* KBe2H5 [P6mm]: hybrid DFT (HSE06) magnetic moment 0.00 μB per atom
* VRh<sub>3</sub>Ge<sub>4</sub> [Pm, monoclinic]: DFT (r2SCAN) magnetic moment 0.00 μB per atom
* KMgCl3 [Pm-3m]: r²SCAN+rVV10 magnetic moment 0.00 μB per atom
* CsCuBeCl<sub>4</sub> [I-4, tetragonal]: DFT (PBE) magnetic moment 0.00 μB per atom
* BiCu<sub>2</sub>O<sub>4</sub> [I4<sub>1</sub>/a, tetragonal]: DFT (PBE) magnetic moment 0.07 μB per atom
* Cs3PO4 [P21/m]: DFT (PBE) magnetic moment 0.00 μB per atom
* CsBi<sub>2</sub>CuS<sub>4</sub> [Cmc2<sub>1</sub>, orthorhombic]: DFT (PBE) magnetic moment 0.00 μB per atom
* EuZn2Ge2 [I4/mmm]: DFT (r2SCAN) magnetic moment 1.40 μB per atom; vs expt.: saturation moment per atom 1.32 μB (powder, in a saturating field, 2 K, magnetization at 5.5 T)